DFT results

Compound; Symmetry; System; Method; Remark; Result; experiment
1T-niobium(IV) selenide; -; -; GFN1-xTB (tight binding); -; mean atomic volume 17.3 Å³ per atom; NbSe2 (P-6m2): volume 22.24 Å³/atom (diffraction)
Cu2SSe; P3m1; at 15 GPa; PBE; -; mean atomic volume 16.1 Å³ per atom; -
monoclinic O5TaV; No. 11; under +4.5% shear between [100] and [010]; PBEsol; doubtful; average electron effective mass 3.71 m_0; -
cubic Ag3Ti; No. 221; -; TPSS; -; "density of states within about 0.2 eV of the Fermi energy 1.363 states/eV per atom; electron spin polarization in an energy window around E_F 55.49 %; largest single-site spin moment (m_max) 1.336 Bohr magnetons"; -
B20 ruthenium monosilicide; -; 3 GPa; PBE; -; calculated band gap E_g 0.23 eV; RuSi (P213) at ambient pressure: band gap 0.31 eV (activated resistivity)
orthorhombic Ba3HfO9Ti2; No. 25; -; LDA; doubtful: it includes the strain energy of another functional's geometry; E_form -3.54 eV per atom; -
orthorhombic BaO6SrZr2; No. 38; under biaxial strain of +1.5% in the (001) plane; rigid-ion Morse (force field); doubtful; "strain energy per atom 6.638 meV per atom; average of the two in-plane principal stresses (tension taken as positive) 4.743 GPa"; -
triclinic Al2InN4Sc; No. 1; ordered, space group P1, 56% unlike pairs; PET-MAD-S 1.6 (machine-learned potential); -; relative energy vs. Pm ordering -6.759 meV per atom; -
orthorhombic Ir3PtRu2Si3; No. 38; -; PBEsol; -; mean atomic volume 13.8 Å³ per atom; -
cubic LaAlO3; Pm-3m; +0.8% biaxial strain in the (001) plane; LDA; doubtful; directional harmonic mean hole mass ⟨1/m_h*⟩⁻¹ 0.888 m_0; -
orthorhombic lead titanium oxide; No. 38; under biaxial strain of +1% in the (001) plane; GLLB-SC; -; calculated band gap E_g 3.73 eV; -
hexagonal ordered W0.5Mo0.5Se2; No. 187; uniaxial [0001] strain of -2.25%; PBE+D3(BJ); doubtful; ε(0) 14.7; -
monoclinic Co3Ni3Pd2; No. 6; -; MACE-MPA-0 (machine-learned potential); -; "G_H 79.89 GPa; aggregate Young's modulus Y (VRH) 210.3 GPa; Hill-averaged Poisson ratio 0.317; aggregate compressional wave velocity V_P 5.566 km s⁻¹; speed of sound (shear waves, polycrystal) 2.884 km s⁻¹; elastic Debye temperature θ_D 417.2 K"; -
tetragonal Co3NiSi8; No. 139; under biaxial strain of +2.25% in the (001) plane; PBE; -; mean atomic volume 13.2 Å³ per atom; -
triclinic AsGa3In2N4; No. 1; uniaxial [001] strain of +1.6%; PET-MAD-S 1.6 (machine-learned potential); -; "strain energy per atom 2.098 meV per atom; applied uniaxial stress (σ > 0 for tension) 2.898 GPa"; -
trigonal Se4SnZr; No. 164; in the unit cell of ZrSnS4; r2SCAN+D3(BJ); -; "average nearest-neighbor distance 2.653 Å; ⟨d_NN⟩ (Se site, 3-fold coordination) 2.653 Å"; -